crystal  space group  system  method  remark  result  observed
tetragonal BaCuO2SeSr  I4/mmm  -  vdW-DF3-opt1  -  atomic volume 18.7 Å³ per atom  -
tetragonal CuNbTi  P4/nmm  -  DFT-HSE06  -  calculated bandgap 0.00 eV  -
Li2TlAsS4  I-42m  -  r²SCAN+rVV10  -  average electron effective mass 0.85 mₑ  -
orthorhombic Mg2S2Te3Zn3  Imm2  -  MACE-MPA-0 (machine-learned potential)  -  elastic-constant Debye temperature TD 231.9 K  -
stannite-type CuMn2InSe4  I-42m  -  SevenNet-0 (machine-learned potential)  -  lowest q = 0 optical phonon frequency ν_opt (minus sign if imaginary) 47.38 1/cm  -
VMoSi2  Pmm2  on the lattice of TiMoSi2  DFT-PBEsol  -  electrical resistivity at 300 K 20.9 μΩ cm  -
Pt2AgAu5  I4/mmm  -1% uniaxial strain along [110]  DFT-PBEsol  -  lowest q = 0 optical phonon frequency ν_opt (minus sign if imaginary) 60.17 1/cm  -
orthorhombic Ba2S3Sr  Immm  -  PET-MAD-S 1.6 (machine-learned potential)  -  ΔHf -2.48 eV/atom  -
YCoC2  Amm2  -  DFT-r2SCAN  without LO-TO splitting  highest-frequency Γ mode without LO–TO splitting 1330 1/cm  -
trigonal Au5Cu  P-3m1  -  DFT-HSE06  -  ΔHf -0.02 eV/atom  -
tetragonal GaIrMg  I4mm  -  DFT-r2SCAN  -  atomic volume 15.1 Å³ per atom  -
alpha-Ca  -  uniaxial strain ∥ [111]: -1.5%  SCAN  -  DOS within ~0.2 eV of EF 1.160 states/eV per atom; mean Fermi speed 4.378 10⁵ m/s; orientationally averaged unscreened plasma frequency 4.639 eV; ħω_p,ab 4.596 eV; Drude plasma frequency for light polarized along c 4.723 eV; product of resistivity and electron mean free path, averaged over directions 12.50 10⁻¹⁶ Ω m²  -
rhombohedral As4Co4S3Se  R3  -  PET-OMat-S (machine-learned potential)  -  ΔHf -0.41 eV/atom  -
monoclinic O4VZn2  C2/m  -  HISS  -  maximum local spin moment 0.870 μ_B  -
monoclinic Al2CaF2O8Si2Sr  C2  ε_biax = -2.25% in the (010) plane  DFT-PBEsol  -  static εr 9.5  -
monoclinic MgPbS2  C2/m  -  DFT-r2SCAN  -  hole conductivity effective mass (directional harmonic mean) 0.695 mₑ  -
tetragonal GeW  P4/nmm  -  DFT-PBEsol  -  atomic volume 15.0 Å³ per atom  -
triclinic K2O8SSe  P1  -  DFT-HSE06  doubtful: it relaxed to a cell whose proportions differ from the given one's by over 8%  ΔHf -1.22 eV/atom  -
ScInN2  R3m  -1% biaxial strain in the (0001) plane  DD-RSH-CAM  -  calculated direct band gap 2.436 eV  -
Ba2Sr2Bi2O  I4/mmm  -  HSE12+SOC  -  average electron effective mass 0.22 mₑ  -
rhombohedral GeMgS3  R-3  -  TASK  -  calculated direct band gap 1.952 eV  -
orthorhombic As2Zn  Pna21  -  DFT (LDA)  -  ΔHf -0.10 eV/atom  As2Zn (P21/c): formation enthalpy -7.6 kcal/mol (298 K)
monoclinic AlAs3Ga2InSb  Cm  ε_biax = +1% in the (100) plane  DFT-r2SCAN  -  lowest q = 0 optical phonon frequency ν_opt (minus sign if imaginary) 67.87 1/cm  -
hexagonal MoN  P63/mmc  external pressure of 3 GPa  DFT-PBEsol  -  phonon contribution to the basal-plane electrical resistivity at room temperature 10.68 μΩ cm; c-axis electron-phonon resistivity at room temperature 41.30 μΩ cm; λe-ph 0.619; electron mean free path λ (300 K) 5.647 nm  -
AlAsO4  F-43m  -  DFT-HSE06  doubtful  hole conductivity effective mass (directional harmonic mean) 1.724 mₑ  -
orthorhombic Au3F2S  Immm  -  rVV10  -  atomic volume 17.7 Å³ per atom  -
tetragonal IrMo  P4/mmm  -  DFT-HSE06  -  atomic volume 14.5 Å³ per atom  IrMo (Pmma): volume 14.64 Å³/atom (diffraction)
orthorhombic GeTe2  Fdd2  -  rev-vdW-DF2  -  atomic volume 37.0 Å³ per atom  -
MgHgZnCdTe4  Cm  -  PBEsol+D3  -  calculated bandgap 0.79 eV  -
BaMgAg2Au  Imm2  -  DFT-HSE06  -  atomic volume 25.6 Å³ per atom  -
trigonal MoS6TaZr  P3m1  -  rVV10  -  ΔHf -1.15 eV/atom  -
monoclinic C2Si3  Cm  +1.6% biaxial strain parallel to (001), zero out-of-plane strain  DFT-r2SCAN  without LO-TO splitting  highest-frequency Γ mode without LO–TO splitting 904 1/cm  -